First-principles data

Calculations on Cs$_{4}$HfTe$_{4}$ [P$\bar{4}$3m] with PBE yield a volume of 52.6 Å³ per atom.

Calculations on LiOsO$_{2}$F$_{2}$ [Pnc2] with r2SCAN yield a largest atomic moment of 1.03 μB, a magnetisation of 0.00 T and a lead of parallel spins over the best other order of -87 meV per magnetic atom.

With r2SCAN, we obtain for Lu2PaS4 [P2/m] a volume of 22.9 Å³ per atom.

Calculations on WBe$_{22}$ [Fd$\bar{3}$m] with r2SCAN yield a shear modulus of 161 GPa and a Young's modulus of 347 GPa.

Calculations on CrTaO$_{4}$ [Cmmm] with r²SCAN+U yield a largest atomic moment of 2.45 μB, a magnetisation of 0.00 T and a lead of parallel spins over the best other order of -6 meV per magnetic atom.

Calculations on Li$_{2}$MnI$_{6}$ [R$\bar{3}$] with r²SCAN+rVV10 yield a magnetic moment of 0.33 μB per atom.

With r²SCAN+rVV10, we obtain for K$_{2}$W$_{3}$Mo$_{3}$Se$_{6}$ [P$\bar{6}$] a bulk modulus of 42 GPa, a shear modulus of 25 GPa and a Young's modulus of 62 GPa.

With r2SCAN, we obtain for YPd$_{3}$Be [Pm$\bar{3}$m] a volume of 16.3 Å³ per atom.

Calculations on Pb$_{2}$MnI$_{6}$ [R$\bar{3}$m] with r²SCAN+rVV10 yield a volume of 39.0 Å³ per atom.

Calculations on Na$_{3}$VO$_{4}$ [Pmn2$_{1}$] with r2SCAN yield a density of 2.60 g/cm³ and a cohesive energy of 4.75 eV/atom. When Na3VO4 (cubic) is measured, the density is 2.722 g/cm³.

With r2SCAN, we obtain for CeRu2Zn5 intermetallic [Immm] a density of 8.40 g/cm³, an energy above competing phases of 130 meV/atom, a cohesive energy of 3.17 eV/atom and a states at Fermi level of 0.56 per eV per atom.

With r²SCAN+U, we obtain for Tl$_{2}$AuCrF$_{6}$ [Fm$\bar{3}$m] a largest atomic moment of 2.42 μB, a magnetisation of 0.00 T and a lead of parallel spins over the best other order of -1 meV per magnetic atom.

Calculations on AgBiI$_{4}$ [P2/m] with HSE06 yield a calculated band gap of 1.86 eV. Experiment gives AgBiI4 (rudorffite, hexagonal setting, R-3m) a band gap of 1.72 eV (powder, UV-vis diffuse reflectance).

Calculations on Nb(BF$_{4}$)F$_{4}$ [P$\bar{4}$2$_{1}$m] with r2SCAN yield a density of 2.86 g/cm³, an energy above competing phases of 49 meV/atom and a cohesive energy of 5.12 eV/atom.

Calculations on MgMn$_{2}$Te$_{3}$ [P4/nmm] with r²SCAN+rVV10 yield a formation energy of -0.68 eV per atom.

Calculations on Cs$_{2}$KGdCl$_{6}$ [P2$_{1}$/c] with PBE yield a density of 3.05 g/cm³, an energy above competing phases of -10 meV/atom and a cohesive energy of 3.67 eV/atom.